Sn2CuSbBr8 (P4mm, tetragonal)
functional: DFT-PBE
remark: doubtful: it includes the strain energy of another functional's geometry
ΔHf: -0.49 eV atom⁻¹

Mn2SbBr (R3m, rhombohedral)
functional: r2SCAN+rVV10
remark: doubtful: it includes the strain energy of another functional's geometry
ΔHf: -0.21 eV atom⁻¹

SnO (Pmn21, orthorhombic)
functional: SevenNet-0 (machine-learned potential)
remark: doubtful: it includes the strain energy of another functional's geometry
ΔHf: -1.24 eV atom⁻¹
lab value: SnO (P4/nmm): formation enthalpy = -285.8 kJ/mol (298 K, Barin thermochemical tables)

Hf2SnN4 (Imma, orthorhombic)
functional: PET-MAD-S 1.6 (machine-learned potential)
ΔHf: -1.20 eV atom⁻¹